DFT results

WC predicts that Cu6Pb (R-3m) has a density of electronic states g(E) within roughly 0.2 eV on either side of the Fermi level of 0.296 states/eV per atom.
SCAN gives antiperovskite FeCo3N (+1.2% uniaxial strain along [110]) a net spin moment of 1.59 μB per atom.
r²SCAN gives RbCoO6I (P312) a cell volume per atom of 15.3 Å³/atom.
HSE12 gives B2 VRu (Pm-3m, No. 221) a theoretical Eg of 0.00 eV. Measurements on it find a band gap of 0 eV (CsCl type, a metal, no gap).
SCAN gives MgCd3SeTe3 (P3m1, No. 156) a ΔHf of -0.65 eV/atom.
r²SCAN predicts that MgZr3As (Pm-3m, No. 221) has a cell volume per atom of 25.4 Å³/atom.
GFN1-xTB (tight binding) predicts that ordered Si0.5Sn0.5 (P-3m1, No. 164) (+2% uniaxial strain along [11-20]) has a cell volume per atom of 27.6 Å³/atom.
PET-OMAD-S (machine-learned potential) gives In2Ga2PSb3 (P4mm, No. 99) a cell volume per atom of 24.8 Å³/atom.
CHGNet 0.3.0 (machine-learned potential) gives CoNi5 (P-62m, No. 189) (-1% biaxial strain in the (0001) plane) a cell volume per atom of 10.6 Å³/atom.
GGA-PBEsol gives Rb2NaCoH6 (P-3m1, No. 164) a bulk modulus B0 of 14 GPa.
GGA-PBEsol gives ramsdellite TiO2 (Pnma) (+3% uniaxial strain along [010]) a theoretical Eg of 2.46 eV. In experiments on unstrained TiO2 (phase not stated), the band gap is 3.1 eV (approximate).
HSEsol predicts that TiCrP (P-62m, No. 189) has a density of electronic states g(E) within roughly 0.2 eV on either side of the Fermi level of 0.317 states/eV per atom.
evGW@r²SCAN gives LiNaBi2Te4 (P2/m, No. 10) a theoretical Eg of 1.75 eV.
HSE gives Bi3SbTe3 (P21/m) (on the lattice of Bi3SbSe3) a theoretical Eg of 0.31 eV.
PET-OMat-S (machine-learned potential) gives RuNi2Pt2Pd (P4/mmm, No. 123) (+2% biaxial strain in the (001) plane, other dimensions held) a strain energy of 15.64 meV per atom and an average in-plane normal stress (+ tensile, − compressive) of 8.733 GPa.
GGA-PBEsol predicts that Ni3Ir4 (I4/mmm, No. 139) (remark: doubtful) has a density of electronic states g(E) within roughly 0.2 eV on either side of the Fermi level of 1.366 states/eV per atom.
v2-sregTM gives GaAl3PSb3 (R3m, No. 160) a density of electronic states g(E) within roughly 0.2 eV on either side of the Fermi level of 0.033 states/eV per atom.
DFT-LDA gives Na2YBiO4 (P2/m) (remark: doubtful: it includes the strain energy of another functional's geometry) a ΔHf of -2.32 eV/atom.
GGA-PBEsol gives CuCNS (P6_3mc, No. 186) a theoretical Eg of 1.89 eV. In experiments on it, the band gap is 3.6 eV.
DSH predicts that C2H8N4O3 (P2_1/c, No. 14) (at 2 GPa) has a theoretical minimum vertical band gap of 9.371 eV.
r²SCAN gives RbHgCO3F (P-6m2, No. 187) a ΔHf of -1.58 eV/atom.
HSE gives FePd7 (Fm-3m, No. 225) (+2.25% biaxial strain in the (110) plane) (remark: doubtful: the cells may be in different spin or electronic states, so their differences needn't come from the stated change) a net spin moment of 0.74 μB per atom.
PBEsol+DMFT predicts that CoRhAs2 (Pmc2_1, No. 26) has a theoretical Eg of 0.00 eV.
PBEsol+D3 gives Ag2ZnSiS4 (Pc) a harmonic mean of the directional hole effective masses of 0.896 mₑ.